Calculated properties

1. trigonal Mg2O3Zn [P-3m1], +2.4% biaxial strain in the (0001) plane, other dimensions held: GW (G0W0@PBE) theoretical direct band gap 5.205 eV
2. orthorhombic LiO3Ta [Cmcm]: HSE06@PBE theoretical bandgap 5.58 eV; vs experimental value: LiO3Ta (R3c): band gap = 4.8 eV
3. cubic AlLaO3 [Pm-3m], -3% uniaxial strain along [111]: DFT (LDA) atomic volume 10.3 A^3/atom; vs experimental value: unstrained AlLaO3 (Pm-3m): volume = 11.11 Å³/atom (diffraction)
4. trigonal C6Si5Sn [P3m1], -3% uniaxial strain along [0001]: r2SCAN+D3(BJ)-ATM atomic volume 10.9 A^3/atom
5. Pt5Pd3Si8 [Pm], at 4.5 GPa: WC N(E) within ~0.4 eV of EF 0.247 states/eV per atom
6. tetragonal RhSi3Tb [I4mm], +0.75% biaxial strain in the (001) plane: DFT-PBE cell parameter a 4.208 Å, lattice parameter c 9.762 Å, mass density 6.651 g/cm³, average nearest-neighbour interatomic distance 2.499 Å, shortest Si–neighbor distance in the first coordination shell 2.338 Å, d_max from Si to its first coordination shell 2.562 Å
7. tetragonal ordered Ba0.5Sr0.5F2 [P4/mmm]: DFT-PBE lowest zone-centre optic mode frequency (negative when imaginary) 101.3 cm^-1, orientationally averaged electronic relative permittivity εr,∞ 2.281, n_avg (long-wavelength limit, mean over directions) 1.510, signed birefringence (nε − nω) 0.003
8. orthorhombic ordered Ta0.5Nb0.5N [Imm2]: revPBE atomic volume 11.1 A^3/atom
9. orthorhombic ordered Ga0.5Al0.5P [Pmn21], -3% biaxial strain in the (001) plane: DFT-PBEsol lowest zone-centre optic mode frequency (negative when imaginary) 88.03 cm^-1, orientationally averaged electronic relative permittivity εr,∞ 9.373, n_avg (long-wavelength limit, mean over directions) 3.062
10. chalcopyrite AgAlSe2: PBE+D3(BJ) (remark: without LO-TO splitting) maximum zone-center phonon frequency (no LO-TO splitting) 362 cm^-1
11. rhombohedral Ga2GeTe4 [R-3m]: DFT (LDA) (remark: without LO-TO splitting) maximum zone-center phonon frequency (no LO-TO splitting) 187 cm^-1
12. orthorhombic OSV [Pmn21]: RPBE theoretical bandgap 0.00 eV